Tl4V2O7 (P-3m1): theory against experiment

Lattice constant a
- lab: 5.939 Å (293 K, diffraction)
- calculated, DFT-PBE: 6.076 Å
- calculated, PBE+U: 6.092 Å

Volume
- lab: 18.17 Å³/atom (293 K, diffraction)
- calculated, hybrid DFT (HSE06): 18.92 Å³/atom
- calculated, PBE+U: 19.63 Å³/atom
- calculated, DFT (r2SCAN): 18.27 Å³/atom
- calculated, r2SCAN+U: 18.28 Å³/atom
- calculated, PET-MAD-S 1.6 (machine-learned potential): 18.36 Å³/atom
- calculated, r2SCAN+rVV10: 17.69 Å³/atom
- calculated, SevenNet-0 (machine-learned potential): 19.86 Å³/atom
- calculated, DFT-PBE: 19.46 Å³/atom

Lattice constant c
- lab: 7.732 Å (293 K, diffraction)
- calculated, DFT-PBE: 7.914 Å
- calculated, PBE+U: 7.941 Å